GeBiSbTe4 [R-3m, no. 166], at 4 GPa by rVV10 (remark: doubtful: the gap is so narrow that the bands may be inverted) => conduction-band effective mass 0.05 m_0
Ti2CrN3 [P-3m1, no. 164] by GGA-PBE => D(E) averaged from about 0.2 eV below to about 0.2 eV above EF 0.486 states/eV per atom, spin polarisation near the Fermi level 12.68 %, largest local spin magnetic moment μ_spin 2.279 μ_B
Sr2ZnN2 [I4/mmm, no. 139], +1% biaxial strain in the (001) plane by GGA-PBE => atomic volume 20 A^3/atom; vs experiment: unstrained Sr2ZnN2 (I4/mmm): volume = 19.24 Å³/atom (diffraction)
Ba2Sr2MoRuO8 [Amm2], +1% biaxial strain in the (001) plane by SevenNet-l3i5 (machine-learned potential) => strain energy per atom 2.066 meV atom⁻¹, average in-plane stress (tensile positive) 2.088 GPa
CaTiAsBr [Pmm2, no. 25] by PET-OMat-S (machine-learned potential) => incompressibility 44 GPa
Ba3ZrTi2O9 [Pmm2, no. 25], at 8 GPa by HSE => computed bandgap energy 3.7 eV
Ba2SiO4 [Pnma, no. 62], at 6 GPa by HSEsol => computed lowest direct band-gap energy E_dir 6.657 eV
layered LiCoO2 by MACE-MPA-0+D3(BJ) (machine-learned potential) (remark: without LO-TO splitting) => maximum zone-center phonon frequency (no LO-TO splitting) 558 1/cm; vs experiment: highest zone-centre phonon = 595 cm⁻¹ (rhombohedral layered, Raman spectroscopy)
Ir2Si [P63/mmc] by SevenNet-0 (machine-learned potential) => enthalpy of formation -0.3 eV atom⁻¹
ScInN2 [P4/mmm], +1% uniaxial strain along [001] by PBE+D3(BJ)-ATM => atomic volume 12 A^3/atom
TiRuNi2Si8 [Cmmm, no. 65], at 8 GPa by GGA-PBEsol => largest Ti–ligand distance in the first coordination shell 2.521 angstrom, volume change -4.476 %
Lu2PCl2Br [P2/m, no. 10] by PBE+D3(BJ) => conduction-band effective mass 0.85 m_0
cristobalite-type BAsO4, +3% uniaxial strain along [110] by GGA-PBE (remark: without LO-TO splitting) => maximum zone-center phonon frequency (no LO-TO splitting) 926 1/cm
Hf2ZrGeS8 [R3m] by GGA-PBEsol => D(E) averaged from about 0.4 eV below to about 0.4 eV above EF 0.366 states/eV per atom
TaNbAsP [Imm2, no. 44], -0.75% biaxial strain in the (001) plane by r²SCAN => lattice parameter a 3.351 angstrom, cell length b 3.377 angstrom, unit-cell parameter c 11.69 angstrom, volumetric mass density 9.534 g cm⁻³, ⟨dNN⟩ 2.548 angstrom, distance from niobium to the closest atom in its first coordination shell 2.553 angstrom
L21 FeCo2Si by GGA-PBE => enthalpy of formation -0.4 eV atom⁻¹; vs experiment: formation enthalpy = -0.398 eV/atom (powder, 298 K, high-temperature direct synthesis calorimetry)